A free-standing 2D crystal of SnBiSbSe<sub>4</sub> was studied in HSE06@PBE (remark: doubtful), where its VBM depth below vacuum equals 5.47 eV.

HfTiO4 (space group I-4m2) was studied in RPBE, where its volume per atom equals 13.3 Å3/atom.

BiNbO<sub>4</sub> (bismuth niobate) (space group #65) was studied in GGA-PBEsol, where its directionally averaged hole effective mass (harmonic mean) equals 0.361 m_e, its modulus of rigidity (Hill average) equals 60.03 GPa and its Young's modulus (Voigt–Reuss–Hill average) equals 160.4 GPa.

AgCuIn (space group #160) was studied in LAK (remark: doubtful), where its electronic DOS in a window of about ±0.2 eV centered on the Fermi energy equals 0.297 states/eV per atom.

A free-standing 2D crystal of BN (boron nitride) was studied in HSE06@PBE, where its VBM depth below vacuum equals 6.63 eV.

Within GGA-PBE, SnSiC2 (space group P3m1) (P3m1 order with 38% unlike pairs) is found to have a ρ<sub>calc</sub> of 5.306 g cm⁻³, an average distance from each atom to its closest neighbor of 1.974 Å, a cell parameter a of 3.345 Å and a c-axis length of 22.07 Å.

PdSeO<sub>4</sub> (palladium selenate) (space group #15) was studied in GGA-PBEsol, where its cell parameter a equals 7.814 Å, its cell parameter along the b axis equals 6.409 Å, its c-axis length equals 7.666 Å, its ρ<sub>calc</sub> equals 4.366 g cm⁻³, its average distance from each atom to its closest neighbor equals 1.742 Å and its conventional-cell β equals 98.80 deg. Experimentally, it has a = 8.171, b = 5.286, c = 8.115 Å (single crystal, single-crystal X-ray diffraction, on the paper's own axes).

Within GFN1-xTB (tight binding), Ti<sub>3</sub>NbO<sub>8</sub> (space group #10) ((100) biaxial strain, ε = -1.5%) is found to have a volume per atom of 9.3 Å3/atom.

InN (space group P-6m2) was studied in GGA-PBE, where its volume per atom equals 13.5 Å3/atom. As measured, InN (P63mc) has a volume of 15.39 Å³/atom (diffraction).

PbAl2HfO6 (space group Imm2) was studied in HSE06@PBE, where its calculated direct band gap equals 4.638 eV.

Within PET-OMat-S+D3(BJ) (machine-learned potential), In<sub>3</sub>V<sub>3</sub>N<sub>8</sub> (space group #174) (-2.4% (0001) biaxial strain, out-of-plane dimension fixed) is found to have an elastic strain energy of 12.46 meV per atom and a half-trace of the in-plane stress tensor (compression negative) of -5.773 GPa.

Within PBE0@PBE, PbCdS<sub>2</sub>O<sub>6</sub> (space group #6) (with the lattice vectors of PbCdSe<sub>2</sub>O<sub>6</sub>) is found to have a calculated direct band gap of 5.047 eV.

In2Ga3AlN6 (space group Cm) (+2.4% biaxial strain in the (100) plane, other dimensions held) was studied in GFN1-xTB (tight binding), where its elastic strain energy equals 9.907 meV per atom and its half-trace of the in-plane stress tensor (compression negative) equals 4.447 GPa.

Within GGA-PBE, Cu<sub>2</sub>CdSiSe<sub>4</sub> (space group #82) is found to have a calculated band-gap energy of 0.47 eV.

NaCl-type zirconium monophosphide was studied in optB88-vdW (remark: without LO-TO splitting), where its top zone-centre optical mode equals 310 cm^-1.

MoRe (space group #221) was studied in r²SCAN (remark: doubtful: it includes the strain energy of another functional's geometry), where its energy relative to the Cmm2 phase equals -25.64 meV per atom.